Computed values

- Al2MoNb (space group P4/mmm): DFT (LDA) density of states within about 0.2 eV of the Fermi energy 0.665 states/eV per atom, average vF 5.362 10⁵ m/s
- CdMgSSe4TeZn4 (space group P1): PET-OMAD-S+D3(BJ) (machine-learned potential) mean atomic volume 23.4 Å^3/atom
- Al2HfTiZn4 (space group P-6m2): DFT (PBEsol) C33 160.1 GPa, C44 47.74 GPa, Hill-averaged Poisson ratio 0.332, longitudinal wave speed cL in a polycrystal 4.789 km/s, transverse acoustic velocity vT in polycrystalline form 2.401 km/s, Debye temperature from elastic constants 319.7 K
- Cu3LiS4Ti (space group P-43m): DFT (r2SCAN) electron effective mass 1.57 mₑ
- Hg2Mg4S5Te (space group P1): DFT (PBEsol) ΔEf -0.92 eV per atom
- Au2HgGeTe4 (space group I-42m): vdW-DF density of states within about 0.2 eV of the Fermi energy 0.249 states/eV per atom
- strontium carbonate (space group P21/m): DFT (PBEsol) mean atomic volume 13.1 Å^3/atom; vs lab value: SrCO3 (Pnma): volume = 12.95 Å³/atom (diffraction)
- Co2Si (space group P-62m): rMS-RPBEl magnetization M 0.67 Bohr magnetons per atom
- As2BiGaIn2 (space group Cm), on the lattice of In2GaAs2Sb: DFT (r2SCAN) average distance from each atom to its closest neighbor 2.557 Å, ⟨dNN⟩ (Bi site, 4-fold coordination) 2.807 Å
- Cd2HgS4Zn (space group R3m), +1% uniaxial strain along [1-100]: DFT (r2SCAN) lowest optical-branch frequency at the BZ center (negative for an imaginary mode) 24.57 cm^-1
- BiCuOSe (space group P4/nmm), -0.75% biaxial strain in the (001) plane: DFT (r2SCAN) calculated lowest direct band-gap energy E_dir 0.753 eV
- B3GaO12Sc4 (space group P-1): DFT (r2SCAN) ΔEf -2.83 eV per atom